Calculated properties

Experimentally, undoped As2Te3 (C2/m) has a band gap of 1.0 eV (298 K).
Q: What does PBE+D3(BJ) give for P replacing Te (site 2 of 3) in As₂Te₃ (arsenic telluride) (space group C2/m) (1 of 18 replaced) (remark: doubtful: the k-points may have missed a band edge, or a crossing of bands)?
A: The theoretical widest gap near the Fermi level is 0.275 eV and the theoretical gap between filled and empty levels is 0.000 eV.

Measurements on WMoSe2S2 (alloy, P63/mmc) find an optical gap of 1.74 eV (nanostructure, UV-Vis absorbance).
Task: estimate the GFN1-xTB (tight binding) result for As substituting for S (site 2 of 4) in WMoSe2S2 (space group P3m1) (1 in 12) (remark: doubtful: it relaxed to a cell whose proportions differ from the given one's by over 8%).
Answer: theoretical widest gap near the Fermi level 0.830 eV and theoretical gap between filled and empty levels 0.000 eV

As measured, Si0.5Ge0.5 (alloy, amorphous) has an optical gap of 1.43 eV (film, hydrogenated a-Si,Ge:H, about 50 at.% Ge, magnetron sputtered, Tauc plot).
Q: What does r2SCAN give for Ge1 Si1 (space group C2/m) (-1% biaxial epitaxial strain on (11-20), i.e. {110} referred to the cubic parent cell)?
A: The theoretical widest gap near the Fermi level is 0.584 eV and the theoretical gap between filled and empty levels is 0.584 eV.

Task: estimate the PBEsol result for HfZrCl8 (space group P1).
Answer: theoretical widest gap near the Fermi level 3.522 eV and theoretical gap between filled and empty levels 3.522 eV

When Al0.5In0.5P (alloy, F-43m) is measured, the smallest direct gap is 2.61 eV (film, 6e+17 carriers per cm³, p-type cladding layer in laser structure, photoreflectance).
Task: estimate the r2SCAN result for S substituting for P (next to 3 Al and 1 In) in CuPt-ordered InAlP2 (space group R3m) (1 in 14).
Answer: theoretical widest gap near the Fermi level 1.566 eV and theoretical gap between filled and empty levels 0.000 eV

Q: What does PW91 give for Ba2 O9 Sr1 Ti3 (space group P4mm)?
A: The theoretical widest gap near the Fermi level is 1.800 eV and the theoretical gap between filled and empty levels is 1.800 eV.

Q: What does LDA give for Ge1 Mg2 O6 Si1 (space group R3)?
A: The theoretical widest gap near the Fermi level is 4.937 eV and the theoretical gap between filled and empty levels is 4.937 eV.

Q: What does PBEsol give for a neutral native S interstitial in Cd2 S1 Se1 (space group P3m1) (36-atom simulation cell)?
A: The theoretical widest gap near the Fermi level is 0.526 eV and the theoretical gap between filled and empty levels is 0.526 eV.

When Al1 Ga2 N3 (alloy, P63mc) is measured, the band gap is 4.09 eV (film, photoluminescence peak).
Q: What does PBE give for Ge replacing Ga (site 2 of 2) in Al1 Ga2 N3 (space group R3) (1 of 16 replaced)?
A: The theoretical widest gap near the Fermi level is 2.248 eV and the theoretical gap between filled and empty levels is 0.000 eV.

Experimentally, undoped ZnO (hexagonal) has a band gap of 3.3 eV (298 K, direct, approximate).
Q: What does r2SCAN+D3(BJ)-ATM give for a neutral interstitial Li atom in BCT-zinc oxide (32-atom simulation cell)?
A: The theoretical widest gap near the Fermi level is 1.157 eV and the theoretical gap between filled and empty levels is 0.000 eV.

Experimentally, undoped SiC (4H, P63mc) has a band gap of 3.2 eV (298 K).
Task: estimate the optB88-vdW result for N replacing C in SiC (silicon carbide) (space group Imm2) (biaxial ε_∥ = -3% on (110), 25% N).
Answer: theoretical widest gap near the Fermi level 1.544 eV and theoretical gap between filled and empty levels 0.000 eV

Task: estimate the HSEsol result for B replacing C (site 1 of 2) in C4 Si3 Sn1 (space group R3m) (-0.5% biaxial strain in the (111) plane (indexed on the ordered cell), 1 in 16).
Answer: theoretical widest gap near the Fermi level 1.587 eV and theoretical gap between filled and empty levels 0.000 eV

Task: estimate the PBE result for Fe replacing Si in Ge1 O4 Si1 (space group C222₁) (1 of 4 replaced) (remark: doubtful).
Answer: theoretical widest gap near the Fermi level 0.959 eV

Task: estimate the HSE06@PBE result for Ge2 N2 O1 (space group Cm).
Answer: theoretical widest gap near the Fermi level 4.296 eV and theoretical gap between filled and empty levels 4.296 eV

Task: estimate the PBEsol result for ZnSiN₂ (zinc silicon nitride) (space group R-3m).
Answer: theoretical widest gap near the Fermi level 2.227 eV and theoretical gap between filled and empty levels 2.227 eV

Q: What does RPBE give for Al replacing Zn in Be1 Se2 Zn1 (space group I-42d) (1 of 8 replaced)?
A: The theoretical widest gap near the Fermi level is 2.328 eV and the theoretical gap between filled and empty levels is 0.000 eV.

Q: What does PBE0@PBE give for a neutral interstitial Ne atom in Cd3 S2 Se1 (space group P3m1) (54-atom simulation cell)?
A: The theoretical widest gap near the Fermi level is 2.380 eV and the theoretical gap between filled and empty levels is 2.380 eV.

Task: estimate the r2SCAN result for As replacing Se in Mg4 Se1 Te3 (space group P-4m2) (1 of 4 replaced).
Answer: theoretical widest gap near the Fermi level 1.913 eV and theoretical gap between filled and empty levels 0.696 eV

Q: What does HSE06@PBE give for Ge1 N4 Si2 (space group P1)?
A: The theoretical widest gap near the Fermi level is 5.301 eV and the theoretical gap between filled and empty levels is 5.301 eV.

Q: What does PBE give for Ge replacing In in In1 O3 Sc1 (space group R32) (1 of 8 replaced)?
A: The theoretical widest gap near the Fermi level is 2.020 eV and the theoretical gap between filled and empty levels is 0.000 eV.

Experiment gives undoped Cu2O (Pn-3m) a band gap of 2.2 eV (0 K).
Q: What does r2SCAN give for N replacing O in Cu₂O (cuprous oxide) (space group Pn-3m) (12.5% N-doped)?
A: The theoretical widest gap near the Fermi level is 0.759 eV and the theoretical gap between filled and empty levels is 0.000 eV.

Task: estimate the PBE0+D4 result for S replacing N in a sheet of BN (boron nitride) (1 of 16 replaced).
Answer: theoretical widest gap near the Fermi level 3.518 eV, theoretical gap between filled and empty levels 1.958 eV, net spin moment of the cell 1 μB and largest spin moment on one atom 0.047 μB

Q: What does r2SCAN give for Ge1 Se6 Sn2 (space group C2/m)?
A: The theoretical widest gap near the Fermi level is 0.266 eV and the theoretical gap between filled and empty levels is 0.266 eV.

Experimentally, undoped Al2O3 (phase not stated) has a band gap of 8.8 eV (direct).
Q: What does PBE give for Si replacing Al (site 2 of 3) in Al₂O₃ (alumina) (space group R-3) (1 of 16 replaced)?
A: The theoretical widest gap near the Fermi level is 4.507 eV and the theoretical gap between filled and empty levels is 0.000 eV.